Simulation summary

Zr2BC in #166 by AM05 → elastic constant C13 134.9 GPa, elastic constant C33 316.5 GPa, elastic constant C44 153.8 GPa, Poisson's ratio (Hill average) 0.254, longitudinal speed of sound in a polycrystal 7.515 km/s, transverse speed of sound in a polycrystal 4.315 km/s
MgZn3O4 in Cm, (010) surface, 6.5 Å film by DFT (PBEsol) → ionization energy 5.93 eV
YTh3 in Pm-3m by DFT (r2SCAN) → volume 32.4 Å³/atom
ZrTiN2 in #166, neutral Zr vacancy (V_Zr), 32-atom supercell, referenced to the pure elements by PET-OMat-S (machine-learned potential) → defect formation energy 2.85 eV
double perovskite Ba2ZnMoO6, (110) face, d_slab = 8.7 Å by DFT (r2SCAN) (remark: doubtful: it includes the strain energy of another functional's geometry) → surface energy 0.92 J/m2
MgZnGa4O8 in #216 by HSE06@PBE → theoretical widest gap near the Fermi level 4.616 eV, theoretical gap between filled and empty levels 4.616 eV; vs experiment: Zn0.5Mg0.5Ga2O4 (alloy, spinel, Fd-3m): optical gap 4.75 eV (single crystal, optical absorption)
GaAlN2 in #8, neutral N vacancy (V_N) (site 4 of 6), 36-atom supercell by DFT (PBEsol) (remark: doubtful: the moment doesn't fit the electron count, so bands are partly filled on this k-mesh) → net spin moment of the cell 0.558 μB, largest spin moment on one atom 0.019 μB
monoclinic CoGe, (100) face, d_slab = 17.1 Å by DFT (PBEsol) → density of states within about 0.2 eV of the Fermi level 0.699 states/eV per atom
AlNbO4 in Cmc21 by DFT (PBEsol) → density 4.285 g/cm³, mean distance to the nearest neighbour 1.829 Å, lattice constant a 3.591 Å, lattice constant b 16.02 Å, lattice constant c 4.955 Å, mean distance from Nb to its 5 nearest neighbours 1.942 Å
C15 Laves phase TaV2, Mo replacing Ta (Mo_Ta), 1-in-8 replacement by DFT (r2SCAN) → lattice constant a 7.093 Å, mean distance from the doped site to its 16 nearest neighbours 2.967 Å, change in volume per atom -0.673 %
2H-CuAlO2 in P63/mmc by DFT (PBE) → volume 10.3 Å³/atom; vs experiment: volume 9.99 Å³/atom (diffraction)
CuAu-ordered InGaSb2 in P-4m2, Cd substituting for Ga, 1 in 8 by DFT (r2SCAN) (remark: doubtful: it includes the strain energy of another functional's geometry) → substitution energy 0.40 eV
SnGeC2 in #156, Ga replacing Ge (Ga_Ge) (site 2 of 2), 1-in-8 replacement by MACE-MPA-0 (machine-learned potential) → substitution energy 0.23 eV
Na2LiN3C3O3 in #8 by DFT (r2SCAN) → theoretical band gap 4.99 eV
dhcp K in P63/mmc by DFT (PBEsol) → volume 61.2 Å³/atom; vs experiment: K (Im-3m): volume 71.77 Å³/atom (66 K, diffraction)
Ge2Sb4Se3Te5 in Cm by rev-vdW-DF2 (remark: doubtful) → mean electron mass 0.14 m_e